As measured, Zn2CaSb2 (trigonal CaAl2Si2 type, P-3m1) at ambient pressure has a = 4.434, c = 7.449 Å (173 K, single crystal x-ray diffraction). At the r²SCAN level, Zn<sub>2</sub>CaSb<sub>2</sub> [P-3m1, No. 164] (at 1 GPa) shows a cell parameter a of 4.416 Å, a unit-cell edge length c of 7.402 Å, a density of 5.504 g/cm^3, a mean nearest-neighbour distance of 2.779 Å, a shortest Ca–neighbor distance in the first coordination shell of 3.184 Å and a longest Ca–X distance (X = first-shell neighbor) of 3.184 Å.
When unstrained BeS (F-43m) is measured, the band gap is 5.5 eV. At the GW (G₀W₀@LDA) level, zinc-blende BeS (+1% uniaxial strain along [110]) shows a theoretical energy band gap of 4.56 eV.
According to MEAM (force field), gamma-AlTi [P4/mmm, No. 123] (+1.5% biaxial strain in the (001) plane) has a lowest optical-branch frequency at the BZ center (negative for an imaginary mode) of 240.4 cm^-1.
At the GGA-PBEsol level, GaAl<sub>2</sub>ScN<sub>4</sub> [R-3m, No. 166] shows a lowest optical-branch frequency at the BZ center (negative for an imaginary mode) of 125.7 cm^-1, an orientation-averaged phonon thermal conductivity at 300 K of 11.31 W/mK, a κ<sub>L</sub> (⊥ c, 300 K) of 13.57 W/mK, a κ<sub>ph</sub> ∥ c at 300 K of 6.786 W/mK and a κ<sub>l</sub>,avg (300 K, no isotope scattering) of 11.35 W/mK.
At the optB86b-vdW level, ordered ZnS<sub>0.5</sub>Te<sub>0.5</sub> [P-4m2, No. 115] shows an average electron effective mass of 0.13 m_0.
When AuScGe (P63mc) at ambient pressure is measured, the volume is 18.34 Å³/atom (diffraction). At the r²SCAN level, AuScGe [P6<sub>3</sub>mc, No. 186] (at 2.5 GPa) shows a volume per atom of 18.3 A^3/atom.
According to GGA-PBEsol, Al<sub>2</sub>GaAs<sub>2</sub>Sb [I-4m2, No. 119] (remark: without LO-TO splitting) has a highest-frequency Γ mode without LO–TO splitting of 365 cm^-1.
According to HSE, ordered CsI<sub>0.5</sub>Cl<sub>0.5</sub> [P4/mmm, No. 123] has a theoretical energy band gap of 5.13 eV.
According to GGA-PBEsol, L21 AlRu<sub>2</sub>Nb has a ν<sub>VRH</sub> of 0.285, a longitudinal wave velocity of the polycrystalline aggregate of 6.709 km/s, a transverse acoustic velocity v<sub>T</sub> in polycrystalline form of 3.680 km/s and a Debye temperature from elastic constants of 502.7 K.
When ZnLiPS4 (I-4) at ambient pressure is measured, the volume is 20.96 Å³/atom (diffraction). According to GGA-PBEsol, ZnLiPS<sub>4</sub> [I-4, No. 82] (at 1.5 GPa) has a volume per atom of 19.9 A^3/atom.
According to SevenNet-l3i5 (machine-learned potential), TaNaAs<sub>2</sub> [R-3m, No. 166] has an elastic stiffness constant C<sub>44</sub> of 19.58 GPa, a ν<sub>VRH</sub> of 0.333, a longitudinal wave velocity of the polycrystalline aggregate of 3.075 km/s, a transverse acoustic velocity v<sub>T</sub> in polycrystalline form of 1.539 km/s and a Debye temperature from elastic constants of 185.0 K.
At the WC level, SbI [P6<sub>3</sub>/mmc, No. 194] shows a D(E) averaged from about 0.2 eV below to about 0.2 eV above E<sub>F</sub> of 0.545 states/eV per atom.
Experiment gives CdTe (F-43m) an electron mass of 0.096 m_e (cubic). At the r2SCAN+rVV10 level, cubic CdTe shows an average electron effective mass of 0.09 m_0.
At the WC level, Rh<sub>2</sub>LaB<sub>2</sub>C [I4/mmm, No. 139] (remark: doubtful: it includes the strain energy of another functional's geometry) shows a formation energy per atom of -0.60 eV atom⁻¹.
At the r²SCAN level, Heusler AlCu<sub>2</sub>Zr shows a formation energy per atom of -0.40 eV atom⁻¹.
When MgSiO3 (R-3) is measured, the volume is 8.75 Å³/atom (diffraction). At the PET-OMat-S (machine-learned potential) level, akimotoite (MgSiO3) [R-3] shows a volume per atom of 9.1 A^3/atom.